Computed values

A freestanding sheet of Ga2Se2Te (same cell size and shape as Sb2Se2Te) was studied in LDA, where its calculated electronic band gap equals 0.0 eV.
C54 TiSi2 (Fddd) was studied in LDA, where its volume equals 14 Å³ per atom. In experiments on TiSi2 (Fddd), the volume is 14.14 Å³/atom (diffraction).
CuAlO2 (P4/mmm) (at 12 GPa) was studied in PBE, where its D(E) averaged from about 0.2 eV below to about 0.2 eV above E_F equals 0.261 states/eV per atom and its average band velocity magnitude at E_F equals 1.915 10⁵ m/s.
zinc-blende AlP (F-43m) (+3.38% shear strain between [110] and [001]) was studied in PW91, where its calculated minimum vertical band gap equals 3.189 eV. In experiments on unstrained AlP (F-43m), the smallest direct gap is 3.62 eV (experimental value from Madelung's handbook).
Within PBE+U, BaEu2Rh4Ge16 (I4/mmm) is found to have a heat of formation of -0.4 eV atom⁻¹.
ZrReS4 (P-6m2) was studied in r2SCAN (remark: doubtful: it includes the strain energy of another functional's geometry), where its heat of formation equals -0.9 eV atom⁻¹.
HfTi3NbN5 (I4mm) was studied in r2SCAN, where its D(E) averaged from about 0.2 eV below to about 0.2 eV above E_F equals 0.361 states/eV per atom.
Sn3S4Se2 (P-3m1) ((0001) biaxial strain, ε_∥ = +1.5%, ε_⊥ = 0) was studied in PBE+D3(BJ), where its directionally averaged hole effective mass (harmonic mean) equals 0.728 m_0.
Within RPBE, rutile NbO2 is found to have a D(E) averaged from about 0.2 eV below to about 0.2 eV above E_F of 0.523 states/eV per atom.
Within PBEsol, La2TaAsO8 (Cm) (ε_biax = -3% in the (001) plane) is found to have a calculated minimum vertical band gap of 3.039 eV.
Within SevenNet-l3i5 (machine-learned potential), Hf2Zr2CN2 (R3m) (remark: without LO-TO splitting) is found to have a maximum zone-center phonon frequency (no LO-TO splitting) of 587 cm^-1.
Hg2ZnS2Se (P3m1) (-1% axial strain in the [1-100] direction) was studied in PBE (remark: without LO-TO splitting), where its maximum zone-center phonon frequency (no LO-TO splitting) equals 273 cm^-1.
Within PBEsol, KLiNb2O6 (R3) is found to have a heat of formation of -2.6 eV atom⁻¹.
BAlAsBi (P3m1) was studied in r2SCAN+rVV10, where its volume equals 22 Å³ per atom.
Within PBEsol, rutile SnO2 (P4_2/mnm) (ε_biax = +2% in the (001) plane) is found to have a volume of 13 Å³ per atom. In the lab, unstrained SnO2 (P42/mnm) shows a volume of 11.91 Å³/atom (diffraction).
PbSiP2 (P3m1) was studied in PBE+D3(BJ), where its heat of formation equals 0.1 eV atom⁻¹.
Sc2YN3 (I4/mmm) was studied in PBEsol, where its C33 equals 392.3 GPa, its C44 equals 146.2 GPa, its ν_H equals 0.196, its longitudinal acoustic velocity (polycrystalline average) equals 8.819 km/s, its isotropic aggregate V_S equals 5.423 km/s and its elastic Debye temperature θ_D equals 771.5 K.
FePtNi2 (Pmma) (+2.4% axial strain in the [100] direction) was studied in RPBE, where its D(E) averaged from about 0.2 eV below to about 0.2 eV above E_F equals 0.719 states/eV per atom, its spin polarization ratio near the Fermi energy equals -56.13 % and its largest local spin magnetic moment μ_spin equals 3.005 μB.
Within PBE+D3(BJ), ZrS2 (P-3m1) (ε_biax = -1% in the (0001) plane) is found to have an electron effective mass m* of 0.51 m_0.
Within PET-MAD-S 1.6 (machine-learned potential), NbTi2Si2Ge (P2/m) is found to have a volume of 16 Å³ per atom.
Within SCAN, RuCo2TiSi8 (P4/mmm) (same cell size and shape as RuCo2NiSi8) is found to have a D(E) averaged from about 0.4 eV below to about 0.4 eV above E_F of 0.413 states/eV per atom.
Within PW91, SnSiO4 (C2221) is found to have an electron effective mass m* of 0.67 m_0.
Within PBE, CoCuAl2 (P4/mmm) (at 2.5 gigapascals) is found to have a D(E) averaged from about 0.2 eV below to about 0.2 eV above E_F of 0.373 states/eV per atom, an average band velocity magnitude at E_F of 5.669 10⁵ m/s, a spin polarization ratio near the Fermi energy of 2.28 % and a largest local spin magnetic moment μ_spin of 0.498 μB.
Within PBE, Ni3Cu4 (C2/m) is found to have a largest local spin magnetic moment μ_spin of 0.175 μB.